Calculated properties

According to DFT-PBEsol, Ca1 Cu1 Sb1 in P6_3/mmc has a volume of 22.5 Å³/atom. In experiments on it, the volume is 23.29 Å³/atom (diffraction).

According to DFT (LDA), K2MgH3F in Immm (-1% biaxial strain in the (001) plane) has a volume of 14.2 Å³/atom.

At the DFT (LDA) level, As1 Ge5 Nb3 in C2 shows a volume of 15.8 Å³/atom.

At the hybrid DFT (HSE06) level, tetragonal potassium niobium oxide (-3% uniaxial strain parallel to [001]) shows a volume of 12.7 Å³/atom. Experiment gives unstrained KNbO3 (P4mm) a volume of 12.98 Å³/atom (diffraction).

At the DFT (r2SCAN) level, Cs2KZrOH5 in I4mm shows a volume of 20.7 Å³/atom.

According to LC-ωPBE, Cd1 Mg2 S4 Zn1 in I-42m has a volume of 21.9 Å³/atom.

At the DFT (LDA) level, Cu1 Ga1 Mg4 in I422 (biaxial ε_∥ = -1.5%, (100) plane) shows a volume of 17.8 Å³/atom.

According to hybrid DFT (HSE06), As1 Nb1 P1 Ta1 in Pmm2 has a volume of 16.4 Å³/atom.

At the r2SCAN-L level, C1 Hf2 Mo2 N3 in P4/mmm shows a volume of 11.0 Å³/atom.

At the DFT (r2SCAN) level, Ag4 Au1 in I4/m shows a volume of 17.3 Å³/atom.

At the mBEEF level, WC-type zirconium monotelluride (biaxial ε_∥ = +1.6%, (10-10) plane) shows a volume of 24.0 Å³/atom. In the lab, unstrained ZrTe (P-6m2) shows a volume of 23.63 Å³/atom (diffraction).

At the PET-OMAD-S (machine-learned potential) level, C1 Ge2 Si2 in R3m shows a volume of 16.6 Å³/atom.